{"compound": "amorphous InGaZnO4 with 6.9 OH per nm²", "system": "Cl atom (bonded to Ta, and to Zn of the surface) of intact adsorbed TaCl5, coverage 0.86 per nm²", "method": "r²SCAN ΔSCF on r²SCAN+rVV10 geometries", "remark": "not checked against measurements; one small patch, and a learned potential made the glass; the surface is metastable, as it has a lower form; at best metastable, as a reacted form is lower; a bond of the surface opens", "core-level Cl 2p3/2 binding-energy shift (relative to Cl bonded to Ta in gaseous TaCl5, 2.32 Å from its heavy neighbour) [eV]": -1.84, "initial-state part of the Cl 2p3/2 shift (relative to Cl bonded to Ta in gaseous TaCl5, 2.32 Å from its heavy neighbour) [eV]": -0.85, "final-state (screening) part of the Cl 2p3/2 shift (relative to Cl bonded to Ta in gaseous TaCl5, 2.32 Å from its heavy neighbour) [eV]": -0.99}
{"compound": "monoclinic HfO₂", "system": "B_Hf defect, net magnetization 1 μB (q = 0), 0 μB (q = -1)", "method": "DD-r²SCAN", "remark": "it has rearranged away from the named sites; such values missed their lab check", "vertical emission energy if radiative (electron capture at charge 0) [eV]": 3.74}
{"compound": "amorphous Al2O3 with 7.2 OH per nm²", "system": "MoCl5 adsorbed on a full inhibitor layer of acetylacetone (enol) (bound by Hacac + OH* → C5H7O2* + H2O; 3.6 per nm²), less one molecule per cell,, 1.11 nm² cell", "method": "transition-state theory on optB88-vdW//r²SCAN+rVV10", "remark": "not checked against measurements; a better pose may have been missed; one patch of a glass that a learned potential made; the adsorbed precursor has a lower state, perhaps behind a barrier; the slab has a lower form; with estimated vibrations", "Arrhenius activation energy of molecular desorption (400 °C) [eV]": 0.77, "log10 of the rate constant of molecular desorption in s⁻¹ (250 °C)": 9.0, "log10 of the rate constant of molecular desorption in s⁻¹ (400 °C)": 10.7, "log10 of the rate constant of molecular desorption in s⁻¹ (550 °C)": 11.8}
{"compound": "CuAl2", "space_group": "I4/mcm", "system": "Mo-O pair (Mo on Al's site and interstitial O), θ phase structure, 96-site supercell", "method": "DFT (r2SCAN)", "remark": "not checked against measurements; the interaction reaches far, so further shells and periodic images may matter", "binding energy (of the most stable configuration found, positive if they attract) [eV]": 0.259}
{"compound": "SiO₂ with an amorphous structure", "system": "one CO molecule, at one cell's bottleneck, in a ring of 7 Si and 7 O atoms, centred 2.22 Å from the nearest atom of the undisturbed glass, closest contact O to O 2.55 Å, at the transition state", "method": "r²SCAN+rVV10", "remark": "a learned potential made the glass", "harmonic wavenumber of the guest with the glass held still (highest mode) [cm-1]": 2180, "harmonic wavenumber of the guest with the glass held still (2nd highest mode) [cm-1]": 270, "harmonic wavenumber of the guest with the glass held still (3rd highest mode) [cm-1]": 220, "harmonic wavenumber of the guest with the glass held still (4th highest mode) [cm-1]": 210, "harmonic wavenumber of the guest with the glass held still (5th highest mode) [cm-1]": 180}
{"compound": "the gas-phase dissociative electron attachment e⁻ + SiHMe2Cl → SiHMeCl + CH3⁻", "method": "PBE0-D3(BJ)//ωB97X-D3(BJ)", "remark": "not checked against measurements", "thermochemical threshold energy at 0 K [eV]": 3.86}
{"compound": "gaseous SbH2(NHtBu)", "method": "PBE0-D3(BJ)", "dipole moment [D]": 0.82, "HOMO energy [eV]": -6.63, "calculated HOMO-LUMO gap [eV]": 6.03, "zero-point energy [kJ/mol]": 398.6, "standard entropy at 298 K [J/(mol K)]": 392, "harmonic wavenumber of the strongest infrared band [cm-1]": 1896}
{"compound": "Ru(tmm)(CO) adsorbed on Ru(0001)", "system": "tmm: trimethylenemethane", "method": "rev-vdW-DF2", "net Bader charge on the adsorbate [e]": -0.74, "work function change on adsorption (one adsorbate per 1.02 nm²) [eV]": -0.63, "highest harmonic wavenumber of the adsorbate [cm-1]": 2985}
{"compound": "TiSi", "space_group": "Pnma", "system": "C migration by the interstitial mechanism, in the fastest direction, along [010], under 1 bar each of CH4 and H2, as if the solution stayed dilute and no compound formed", "method": "r²SCAN + harmonic transition-state theory", "remark": "not checked against measurements; reaching this path from the most stable site may cost more", "log10 of the permeability in atoms/(m s) (100 °C)": -28.1, "log10 of the permeability in atoms/(m s) (400 °C)": -3.4, "log10 of the permeability in atoms/(m s) (800 °C)": 8.4}
{"compound": "Co at the Σ11 (113)[1-10] symmetric tilt grain boundary of fcc Ir", "system": "1 solute atom per 0.86 nm²", "method": "DFT (r2SCAN)", "remark": "only its sign was checked against measurements; may not be fully relaxed", "Rice-Wang change in the work of separation per solute atom (negative if embrittling) (solute at its most stable site on either fracture surface) [eV]": -0.24, "change in the work of separation per area (solute at its most stable site on either fracture surface) [J/m²]": -0.04}
{"compound": "B2 YAg", "method": "DFT (r2SCAN)", "lattice constant a [Å]": 3.626, "lab value": "a = 3.619 Å (300 K)"}
{"compound": "gas-phase ion-pair formation e⁻ + MoCl5(NHMe) → MoCl4(NHMe)⁺ + Cl⁻ + e⁻", "method": "r²SCAN-D4//ωB97X-D3(BJ)", "remark": "not checked against measurements", "thermochemical threshold energy at 0 K [eV]": 6.50}
{"compound": "monoclinic As₂Se₃", "space_group": "P2₁/c", "system": "N_Se defect, 4e Wyckoff site, 2 As neighbours, mean distance 2.41 Å", "method": "DD-RSH-CAM", "distance from the N atom to its nearest neighbour, As (charge +1) [Å]": 1.88, "displacement of the N atom from the lattice site (charge +1) [Å]": 1.15, "distance from the N atom to its nearest neighbour, As (charge -1) [Å]": 1.75, "displacement of the N atom from the lattice site (charge -1) [Å]": 0.55}
{"compound": "Pt(001)/wz-Al₀.₆₇Sc₀.₃₃N(0001)/Pt(001) heterostructure under short-circuit conditions", "system": "8-cation-layer monodomain film, zigzag-chain ordering of the minority cation, abrupt interfaces, face-centered cubic platinum strained to match", "method": "r²SCAN+rVV10", "remark": "not checked against measurements", "mean out-of-plane polar cation-anion offset in the bulk [Å]": 0.50}
{"compound": "reaction GaI₂(g) + e⁻ → GaI(g) + I⁻(g)", "method": "ωB97M-V//ωB97X-D3(BJ)", "remark": "not checked against measurements", "thermochemical threshold energy at 0 K [eV]": -2.00}
{"compound": "gas-phase dissociation GaBr3(py)⁻ → GaBr2(py) + Br⁻", "system": "py: pyridine", "method": "ωB97M-V//ωB97X-D3(BJ)", "remark": "not checked against measurements", "dissociation energy at 0 K [eV]": 1.92}
{"compound": "O at an interstitial site in amorphous In-Ga-Zn oxide (In:Ga:Zn = 1:1:4 at. ratio)", "system": "at a site where it rests at charge 0 as a peroxide ion, with O bonded to Zn at 1.94 Å, Zn at 1.94 Å, In at 2.54 Å, and O bonded to In at 2.12 Å, Zn at 2.21 Å", "method": "DFT (r2SCAN)", "remark": "a learned potential made the glass; not checked against measurements, and a related check on crystals missed; one site in one model", "transition level above valence band (0/-2) [eV]": 0.38}
{"compound": "vacancy-compensated Sb-doped Pca2₁ Hf₀.₅Zr₀.₅O₂, Sb on 12.5% of cation sites and vacancies on 3.12% of O sites", "system": "all stresses relaxed to zero, one SQS model Hf₁₄Zr₁₄Sb₄O₆₂, homogeneous (not domain-wall) switching with polar and spacer layers swapped", "method": "DFT-LDA", "remark": "not checked against measurements", "switching barrier [meV per formula unit]": 35.0, "energy of the reversed state relative to the start, with the dopants left in place [meV per formula unit]": 28.6, "spontaneous polarization (half the charge switched along c) [μC/cm²]": 43.6}
{"compound": "MoP", "space_group": "P-6m2", "system": "unsupported 1.11-nm-thick nanosheet with (0001) faces, made, 7 atomic planes thick, phosphorus outermost on each side", "method": "PBEsol on rescaled r²SCAN geometries", "density of states at the Fermi level [states/(eV atom)]": 0.348}
{"compound": "Cu", "space_group": "Fm-3m", "system": "unsupported 4.95-nm-thick nanosheet with (111) faces, made, 24-layer slab", "method": "RPBE on rescaled r²SCAN geometries", "density of states at the Fermi level [states/(eV atom)]": 0.313}
{"compound": "CHCHCH adsorbed on Si-terminated IrSi(011) (axes b < a < c)", "method": "rev-vdW-DF2", "shortest bond from adsorbate C to surface Si [Å]": 1.85, "shortest bond from adsorbate C to surface Ir [Å]": 2.19, "longest C-H bond length within the adsorbate [Å]": 1.10, "longest C-C bond length within the adsorbate [Å]": 1.46}
{"compound": "β-Si₃N₄", "space_group": "P6₃/m", "system": "Na_Si defect, q = -3, defect density 1×10²⁰ cm⁻³, without phonon-carrier scattering", "method": "HSE06 (partly with r²SCAN force constants) + T-matrix and Boltzmann transport", "remark": "the same calculation in r2SCAN missed its lab check on dopants that give free carriers; the defect's scattering is probably a little low; this method makes the pure crystal's conductivity far too high", "mean phonon-defect scattering rate (2 THz) [ns⁻¹]": 4.0, "mean phonon-defect scattering rate (3 THz) [ns⁻¹]": 68, "mean phonon-defect scattering rate (4 THz) [ns⁻¹]": 230, "mean phonon-defect scattering rate (6 THz) [ns⁻¹]": 300, "mean phonon-defect scattering rate (8 THz) [ns⁻¹]": 220, "mean phonon-defect scattering rate (12 THz) [ns⁻¹]": 180}
{"compound": "aqueous [Ni(H2O)6]³⁺", "system": "octahedral, doublet", "method": "ωB97M-V/SMD//B3LYP-D4 with no outer waters", "HOMO energy [eV]": -12.352, "LUMO energy (may be a diffuse state) [eV]": -4.164, "continuum solvation energy [kJ/mol]": -2041.7, "dipole moment (about the center of mass) [D]": 0.01}
{"compound": "gas-phase reaction MoOF4 + SiH3OH → Mo(OSiH3)(OH)F4", "system": "second reactant: a molecular model of a lone silanol, in its smallest model; surface modeled: silica", "method": "ωB97X-D3(BJ)", "H-O distance (broken bond, in the product) [Å]": 4.12, "H-O Mayer bond order (broken bond, in the product)": 0.00, "Mo-O distance (new bond in the product) [Å]": 1.81, "Mo-O Mayer bond order (new bond in the product)": 1.10, "H-O distance (new bond in the product) [Å]": 0.97, "H-O Mayer bond order (new bond in the product)": 0.93}
{"compound": "BaAg₅", "space_group": "P6/mmm", "system": "relaxed using the r2SCAN functional", "method": "r²SCAN+SOC + Boltzmann transport with a constant mean free path", "remark": "the same calculation in r2SCAN missed its lab check; so anisotropic that a polycrystal's value can lie far from the mean", "apparent carrier density from the size of the mean Hall coefficient at 295 K [×10²² cm⁻³]": 2.01, "Hall mobility at 295 K per nm of mean free path [cm²/(V s)]": 2.09}
{"compound": "porous organosilicate glass (SiCOH) with a CH3:Si ratio of 2:3 (Si₂₇C₁₈O₄₅H₅₄ model)", "system": "reaction Si-CH3 + HCl → Si-Cl + CH4 of one molecule with one Si-CH3 bond, at one 1.84 Å bond picked for a low transition state, with the attacked Si bonded to O at 1.61, O at 1.63, O at 1.63 and C at 1.84 Å, and the leaving C to 3 H and 1 Si at angles of 111°, 111° and 112° to the bond", "method": "transition-state theory on r²SCAN+rVV10", "remark": "not checked against measurements; the glass is a bond-switching model; may be several orders of magnitude too high; no tunnelling or back reaction", "log10 of the rate constant in s⁻¹ (once the molecule is beside the bond, 25 °C)": -19.3, "log10 of the rate per bond in s⁻¹ (in equilibrium with the gas at 1 bar, 25 °C)": -19.7}
{"compound": "NiSi", "space_group": "Pnma", "system": "free-standing 0.84 nm thick (001) film, 12 atomic layers, both faces Si-terminated and cut 0.59 Å above the next Ni layer, with 5.9 Cl atoms/nm² adsorbed in an ordered layer on the top face, 300 K, current along [010], by projection on atomic spheres", "method": "DFT (r2SCAN)", "share of the ballistic conductance (layer 12 from the top, Si) [%]": 5.6}
{"compound": "clean, atomically flat CsCl-type NiAl(110) surface", "system": "primitive 2D unit cell of the surface", "method": "PBEsol + Boltzmann transport", "remark": "the same calculation in r2SCAN missed its lab check on pure metals", "diffuseness 1 - p of electron scattering (share of drift momentum lost, 0 if specular)": 0.193, "added resistivity times thickness per surface of a thick film (averaged over current directions) [μΩ cm nm]": 2.66, "added resistivity times thickness per surface of a thick film (current along [001]) [μΩ cm nm]": 2.59, "added resistivity times thickness per surface of a thick film (current along [1-10]) [μΩ cm nm]": 2.74, "diffuseness 1 - p of electron scattering (share of drift momentum lost, 0 if specular) (before relaxation)": 0.175, "added resistivity times thickness per surface of a thick film (if it were fully diffuse) [μΩ cm nm]": 13.77}
{"compound": "anatase polymorph of TiO₂ with 1 N and 1 F incorporated substitutionally at O sites for every 8 formula units", "system": "lowest arrangement found, stress-free, space group Cmm2", "method": "r²SCAN+rVV10", "remark": "not checked against measurements", "mean bond length of Ti [Å]": 1.946, "effective coordination number of Ti": 5.8}
{"compound": "reaction Rh(hfac)(CO)2* + O* → Rh(CO)2* + CF3C(O)2CHC(CF3)O* on Rh(111)", "system": "hfac: hexafluoroacetylacetonate", "method": "RPBE//rev-vdW-DF2", "remark": "the saddle is only one stage's, and another may be higher; DFT didn't follow the whole path", "activation barrier from the separately adsorbed reactants [eV]": 1.28}
{"compound": "rock-salt GaN co-doped with 4.17 at.% Zn and 4.17 at.% Si (cation basis)", "system": "unstressed, disorder represented by a single Ga₄₄Zn₂Si₂N₄₈ quasirandom cell", "method": "HSE06 on r²SCAN+rVV10 geometries", "remark": "the same calculation in r2SCAN+rVV10 missed its lab check", "energy relative to the wurtzite phase [meV per formula unit]": 940.1}
{"compound": "single Li atom on freestanding 1H-MoSe₂ monolayer with one Se vacancy in the top Se layer", "method": "RPBE on r²SCAN+rVV10 geometries", "remark": "not checked against measurements; the top is a crossing of two electronic states", "barrier to pass through the sheet from where it lands (from above) [eV]": 3.76, "barrier to pass through the sheet from where it lands (from below) [eV]": 3.36}